compound	symmetry	method	computed band gap [eV]	measured
rhombohedral Ba$_{8}$Ga$_{4}$HfTiTe$_{2}$O$_{24}$	#166	DD-r2SCANH with spin-orbit coupling	5.8	-
Li2SrSiO4	P3121	r2SCAN	5.4	-
trigonal GeSi$_{7}$C$_{8}$	#156	r2SCAN+rVV10	2.3	-
monoclinic TlSbO$_{4}$	#13	an optimally tuned hybrid with spin-orbit coupling	1.9	-
monoclinic Be$_{2}$Ge$_{2}$AsP$_{3}$	#7	G0W0 with spin-orbit coupling	1.6	-
orthorhombic ZnSc$_{2}$Se$_{4}$	#62	r2SCANh	2.1	ZnSc2Se4 (Fd-3m): band gap 1.33 eV (powder, band-to-band photoluminescence peak)
orthorhombic GdAg$_{16}$Cd$_{7}$InSn$_{7}$Te$_{16}$Se$_{16}$	#35	HSE06	0.6	-
cubic Y$_{3}$Ni$_{4}$Sn$_{13}$	#223	r2SCAN+U	0.0	-
monoclinic Bi$_{3}$SbSe$_{4}$S$_{4}$	#8	HSE06	1.3	-
orthorhombic AgSbSeS	#62	HSE06	1.9	-
KCuSc2S4	R3m	HSE06	2.0	-
hexagonal CuSCN	#186	HSE06	3.2	band gap 3.6 eV
monoclinic GdY$_{17}$Ga$_{6}$O$_{36}$	#8	PBE0	6.2	-
tetragonal YCuOTe	#129	HSE06	2.1	-
tetragonal perovskite SrHfO$_{3}$	-	HSE06	5.7	SrHfO3 (cubic perovskite, Pm-3m): band gap 6.1 eV
rhombohedral AgBiO$_{3}$	#148	r2SCAN	0.0	optical gap 0.8 eV (diffuse reflectance)
InAlBr4	Pnna	HSE06	4.4	-
rhombohedral Ga$_{3}$O$_{3}$(PO$_{4}$)	#160	r2SCAN	4.2	-
3R-MoS$_{2}$	-	HSE06	1.4	-
trigonal Cd$_{3}$I$_{5}$	#164	HSE06	2.6	-
triclinic PbAu$_{7}$TcSb$_{7}$F$_{48}$	#1	HSE06	2.7	-
tetragonal Ba$_{2}$SrO(O$_{2}$)$_{2}$	#139	TASK	3.3	-
triclinic Zn$_{2}$Sn$_{3}$Ta$_{2}$O$_{13}$	#2	r2SCAN	3.3	-
monoclinic Mg$_{2}$Zn$_{22}$S$_{23}$	#6	HSE06	2.5	-